Calculated properties

Task: estimate the DFT (PBEsol) result for Li2O in Pnma (-0.5% uniaxial strain along [010]).
Answer: lowest optical phonon at the zone centre (negative if imaginary) 158.5 cm⁻¹, mean electronic relative permittivity 3.095 and long-wavelength refractive index (mean over directions) 1.759
When unstrained Li2O (Fm-3m) is measured, the electronic permittivity is 2.68 (infrared reflectivity) and the refractive index is 1.644 (at 589.3 nm, 293 K).

Task: estimate the DFT (r2SCAN) result for TaHfInC in P-3m1, #164 (cell parameters taken from TaNbInC).
Answer: mean distance to the nearest neighbour 2.391 Å and mean distance from the Hf site to its 3 nearest neighbours 2.213 Å

Task: estimate the DFT (r2SCAN) result for MoTeS₄ in P2/m, #10 ((100)-plane biaxial strain: +3%, cell clamped out of plane).
Answer: density of states within about 0.2 eV of the Fermi level 0.186 states/eV per atom, spin polarisation near the Fermi level 99.92 % and largest spin moment on one atom 1.780 μB

Task: estimate the GFN1-xTB (tight binding) result for Pd₇Sn in Fm-3m, #225.
Answer: lowest optical phonon at the zone centre (negative if imaginary) 81.56 cm⁻¹

Task: estimate the DFT (PBEsol) result for NbCuNi₆ in Cmmm, #65 ((001)-plane biaxial strain: -3%, cell clamped out of plane).
Answer: lowest optical phonon at the zone centre (negative if imaginary) 114.0 cm⁻¹

Task: estimate the DFT (LDA) result for CaAgCuSi₂ in I-4m2, #119.
Answer: density of states within about 0.2 eV of the Fermi level 0.271 states/eV per atom, shear modulus (Hill average) 51.63 GPa, Young's modulus (Hill average) 132.4 GPa, elastic constant C11 169.4 GPa, elastic constant C12 43.74 GPa and elastic constant C13 77.08 GPa

Q: What does hybrid DFT (HSE06) give for Sr₂MnSnO₆ in I4/m, #87 ((001)-plane biaxial strain: +2.4%, cell clamped out of plane)?
A: The net magnetic moment is 0.30 μB per atom.

Task: estimate the DFT (PBEsol) result for Pb₆S₅Se in C2/m, #12.
Answer: theoretical band gap 0.19 eV

Task: estimate the DFT (PBEsol) result for RuAgGaAl in F-43m (remark: without LO-TO splitting).
Answer: highest zone-center phonon frequency 264 cm⁻¹

Task: estimate the GW (G0W0@PBEsol) result for KNO₃-III.
Answer: theoretical smallest direct gap 7.051 eV

Q: What does SevenNet-0 (machine-learned potential) give for Cs₂RbMg₃H₉ in R-3m, #166 (-3% uniaxial deformation along [11-20])?
A: The volume is 16.2 Å³ per atom.

Q: What does DFT (PBEsol) give for LaGaSi₂ in P-3m1, #164 (cell parameters taken from LaAlSi₂)?
A: The lowest optical phonon at the zone centre (negative if imaginary) is 58.86 cm⁻¹.

Q: What does MACE-MPA-0 (machine-learned potential) give for ordered Mg₂Sn₀.₅Ge₀.₅O₄ in P3m1, #156?
A: The bulk modulus is 103 GPa.

Q: What does DFT (r2SCAN) give for ordered Mg₀.₅Zn₀.₅Al₂O₄ in R3m, #160?
A: The hole mass (harmonic mean over directions) is 1.340 m_e.

Q: What does DFT (r2SCAN) give for Ti₃MoSi₂ in Fmm2, #42 (+1% uniaxial deformation along [010])?
A: The volume is 15.1 Å³ per atom.

Q: What does r²SCANh give for Pb3Sn3SeS5 in Cm (+1.5% biaxial strain in the (100) plane, other dimensions held)?
A: The theoretical band gap is 1.19 eV.